{"compound": "F2O2Ru", "space_group": "Cmce", "method": "HSE06+D3", "net moment [μB per atom]": 0.00}
{"compound": "(11-1) B4Co6CuNi surface", "space_group": "Pm", "method": "r2SCAN meta-GGA", "surface energy [J/m²]": 2.70}
{"compound": "Cs5SnBi2P", "space_group": "P21/c", "method": "r²SCAN+rVV10", "volume [Å³ per atom]": 44.4}
{"compound": "wulfenite (PbMoO4)", "space_group": "I41/a", "method": "r²SCAN+U", "bulk modulus [GPa]": 76, "experimental value": "bulk modulus 64 GPa (scheelite type, 298 K, K' fixed at 4)"}
{"compound": "AsHoORu", "space_group": "P4/nmm", "method": "r2SCAN meta-GGA", "volume [Å³ per atom]": 16.1}
{"compound": "(111) Hf4MoOScTc2 surface", "space_group": "P4/mmm", "method": "r2SCAN meta-GGA", "surface energy [J/m²]": 2.20}
{"compound": "GeInSe", "space_group": "R-3m", "method": "HSE06+D3", "computed band gap [eV]": 0.84}
{"compound": "Cu2KSe2", "space_group": "I4/mmm", "method": "r2SCAN meta-GGA", "volume [Å³ per atom]": 21.4, "experimental value": "Cu2KSe2 (Fmmm): volume 21.91 Å³/atom (diffraction)"}
{"compound": "B5ThY", "space_group": "Pnma", "method": "r2SCAN meta-GGA", "net moment [μB per atom]": 0.00}
{"compound": "O14S4Te", "space_group": "P2_1/c", "method": "r²SCAN+rVV10", "density [g/cm³]": 3.20, "energy above competing phases [meV/atom]": -13, "cohesive energy [eV/atom]": 4.09}
{"compound": "F6MgPd", "space_group": "R-3", "system": "temperature: 300", "method": "HSE06 hybrid DFT", "lattice thermal conductivity in its best direction at 300 K by the Boltzmann equation in HSE06 [W/(m K)]": 9.95, "mean lattice thermal conductivity with one isotope of each element at 300 K by the Boltzmann equation in HSE06 [W/(m K)]": 8.17, "share of the heat-carrying phonons' scattering that is by four-phonon collisions at 300 K by the Boltzmann equation in HSE06 [%]": 12.7, "free path beyond which half of the heat is carried at 300 K by the Boltzmann equation in HSE06 [nm]": 32.6, "lattice thermal conductivity along a at 300 K by the Boltzmann equation in HSE06 [W/(m K)]": 7.19, "lattice thermal conductivity along b at 300 K by the Boltzmann equation in HSE06 [W/(m K)]": 7.19}
{"compound": "C8H8Br", "space_group": "C222", "method": "r²SCAN, from the optical spectrum", "plasma energy of the free electrons [eV]": 4.32}
{"compound": "Al13C14Mg7Y", "space_group": "P1", "method": "r²SCANh", "net moment [μB per atom]": 0.00}
{"compound": "(001) BiCa2O6Ta surface", "space_group": "P2_1", "method": "r2SCAN meta-GGA", "surface energy [J/m²]": 0.79}
{"compound": "Nb6O11V3", "space_group": "C2/m", "system": "double counting: following, bands: r2scan, kelvin: 600, wavelength: 633", "method": "r²SCAN+DMFT at 600 K with no U on the anions, paramagnetic, at long wavelengths", "long-wave refractive index by DMFT": 3.41}
{"compound": "LaN8Sr3Ti4", "space_group": "Cmm2", "method": "r²SCAN, harmonic", "lowest optical phonon at Γ (negative if imaginary) by r2SCAN [cm⁻¹]": 67, "highest phonon at Γ without the LO shift by r2SCAN [cm⁻¹]": 752, "lowest phonon among the waves that double the cell (negative if imaginary) by r2SCAN [cm⁻¹]": 40, "most imaginary phonon (negative, or 0 if there is none) by r2SCAN [cm⁻¹]": 0, "top of the phonon spectrum by r2SCAN [cm⁻¹]": 759, "mean phonon frequency by r2SCAN [cm⁻¹]": 333}